First-principles data

Compound & Symmetry & Functional & Volume per atom [Å³/atom] & experimental value \\
\hline
Ge3N4 & P31c & LDA & 12.0 & - \\
ZnGeAs2 & P-4m2 & PBE & 23.5 & ZnGeAs2 (I-42d): volume = 22.40 Å³/atom (diffraction) \\